Computed values

Task: estimate the PET-OMat-S+D3(BJ) (machine-learned potential) result for a 2D sheet of GeCrTe$_{3}$ (R-3, #148) (2 layers).
Answer: cleavage energy E$_{cl}$ 0.45 J/m²

Task: estimate the DFT (r2SCAN) result for a slab cut parallel to the (100) plane of ScLaTe (about 9 Å thick (on the ordered crystal's own axes), with W for the outermost Sc).
Answer: theoretical bandgap 0.00 eV

When SiO2 (amorphous) is measured, the ionisation energy is 9.4 eV.
Q: What does HSE06@PBE give for a (0001) slab of α-quartz SiO$_{2}$ (5.5 Å film)?
A: The ionization potential (IP) is 9.65 eV.

Q: What does DFT-PBEsol give for Ti$_{3}$HfO$_{8}$ (I-42m, #121)?
A: The density is 6.216 g/cm^3, the nearest-neighbor distance averaged over all atoms is 1.897 Å, the unit-cell parameter a is 4.834 Å, the cell parameter along the c axis is 10.29 Å and the mean Ti–neighbor distance (4 nearest neighbors) is 1.893 Å.

Q: What does PW91 give for a slab cut parallel to the (11-20) plane of TiS (about 11 Å thick, with Te for the outermost S)?
A: The magnetic moment per atom is 0.14 μ_B/atom.

Q: What does r2SCAN+D3(BJ) give for P substituting for S (next to 3 Mo) in TiMoS4 (P-6m2) (1 in 16)?
A: The ΔE$_{sub}$ is 1.80 eV.

Q: What does MS2 give for the point defect As$_{Ga}^{0}$ in CuPt-ordered GaInAs$_{2}$ (28-atom cell, from the pure elements) (remark: doubtful: it includes the strain energy of another functional's geometry)?
A: The defect formation energy is 1.87 eV.

Q: What does DFT-PBEsol give for AlB$_{4}$As$_{5}$ (R3m, #160)?
A: The formation energy per atom is 0.03 eV/atom.

Q: What does SevenNet-l3i5 (machine-learned potential) give for SnSi$_{3}$O$_{8}$ (P2, #3)?
A: The G$_{Hill}$ is 135.9 GPa, the modulus of elasticity (Hill average) is 341.7 GPa, the maximum phonon frequency at Γ (simulation cell) is 838.0 cm⁻¹, the Poisson's ratio ν$_{H}$ in the Hill approximation is 0.258, the polycrystalline longitudinal sound velocity is 9.005 km/s and the S-wave velocity of the polycrystalline material is 5.147 km/s.

Q: What does DFT-PBEsol give for the (10-10) surface of InGaS3 (R32) (7.3 Å film)?
A: The nearest-neighbor distance averaged over all atoms is 2.350 Å, the film thickness t from the outermost nuclear positions is 7.857 Å and the shortest nearest-neighbor distance is 2.227 Å.

Q: What does DFT-PBEsol give for a (100) slab of Ag$_{2}$Pd (C2/m, #12) (6.9 Å film)?
A: The work function Φ is 4.92 eV.

Task: estimate the DFT-PBEsol result for Li2Zn3Te4 (P-43m).
Answer: maximum phonon frequency at Γ (simulation cell) 354.7 cm⁻¹

Q: What does DFT-PBE give for a (110) slab of chalcopyrite InAgS$_{2}$ (4.2 Å film)?
A: The ionization potential (IP) is 6.09 eV.

Task: estimate the DFT (LDA) result for a sheet of PtS2 (P-3m1) (4 layers).
Answer: ionization potential (IP) 5.53 eV

Q: What does DFT-PBE give for an In_Cd center in perovskite CdCsF3 (1 of 8 replaced)?
A: The theoretical largest energy gap near the Fermi level is 2.895 eV and the theoretical electronic gap between occupied and empty levels is 0.000 eV.

Task: estimate the DFT-PBEsol result for the point defect V$_{Y}^{0}$ in Y$_{2}$TeO$_{6}$ (R-3, #148) (36-atom cell).
Answer: mean radial shift ⟨Δr⟩ of the defect's first neighbours (negative if inward) 0.269 Å and maximum displacement of a host atom from its unrelaxed position 0.440 Å

Task: estimate the PET-OMat-S+D3(BJ) (machine-learned potential) result for a 2D sheet of SnZrS$_{4}$ (P2/m, #10) (1 layer).
Answer: formation energy per atom -0.96 eV/atom

Task: estimate the rev-vdW-DF2 result for HfZrTi2Si8 (Cm) (remark: doubtful: it includes the strain energy of another functional's geometry).
Answer: ΔH$_{mix}$ relative to HfTiSi$_{4}$ (Amm2) and ZrTiSi$_{4}$ (Amm2) 0.186 meV/atom

Q: What does DFT-PBEsol give for Tl$_{3}$Gd (Pm-3m, #221)?
A: The magnetic moment per atom is 1.82 μ_B/atom.

When W (Im-3m) is measured, the mean surface energy is 2.9 J/m² (crystal-vapor).
Task: estimate the DFT-PBEsol result for the (110) surface of W (Im-3m) (11.2 Å film).
Answer: γ$_{surf}$ 3.61 J/m²

Task: estimate the hybrid DFT (HSE06) result for a (11-20) slab of SnSi$_{5}$ (P3m1, #156) (4.0 Å film, hydrogen-capped).
Answer: ionization potential (IP) 5.52 eV

Q: What does DFT-PBEsol give for the point defect W$_{V}$ in FeVN$_{2}$ (P-4m2, #115) (1 in 8) (remark: doubtful)?
A: The total magnetization of the cell is 3.408 Bohr magnetons.

Task: estimate the HSE06@PBE result for a (101) film of ZrO2 (about 15 Å thick).
Answer: electron affinity χ 2.28 eV

In experiments on HfO2 (monoclinic, P21/c), the smallest direct gap is 5.61 eV (powder, 300 K, diffuse reflectance).
Q: What does LDA (VWN) give for HfO$_{2}$ (P-3m1, #164)?
A: The theoretical minimum direct band gap is 4.746 eV.

Q: What does DFT-PBEsol give for PtPd3Ni2Si3 (Amm2)?
A: The B$_{0}$ is 211 GPa.

Task: estimate the HSE06@PBE result for a sheet of Sb2SSeTe (R3m) (2 layers) (remark: doubtful).
Answer: ionization potential (IP) 5.97 eV

Task: estimate the r2SCAN+D3(BJ) result for Ga$_{4}$TeSe$_{3}$ (Cm, #8).
Answer: effective mass of electrons 0.17 m_e

Task: estimate the DFT-PBE result for the point defect V$_{B}^{0}$ (site 1 of 3) in MoB$_{2}$ (P6$_{3}$/mmc, #194) (48-atom cell, Mo-rich) (remark: doubtful).
Answer: defect formation energy 1.99 eV

Q: What does PBE+D3(BJ) give for a (10-10) slab of Ge$_{3}$Sn (P-3m1, #164) (14.4 Å film, hydrogen-capped)?
A: The electron affinity χ is 4.12 eV.

Q: What does hybrid DFT (HSE06) give for a neutral In vacancy in a sheet of InS (36-atom cell)?
A: The theoretical largest energy gap near the Fermi level is 2.052 eV, the theoretical electronic gap between occupied and empty levels is 0.188 eV and the largest atomic spin magnetic moment is 0.052 Bohr magnetons.

Task: estimate the DFT-PBE result for the (010) surface of Ga2Al3Sb5 (Cm) (6.6 Å film).
Answer: electron affinity χ 4.69 eV

Task: estimate the DFT-PBEsol result for SrCsI$_{3}$ (P1, #1) (remark: doubtful: it includes the strain energy of another functional's geometry).
Answer: formation energy per atom -1.79 eV/atom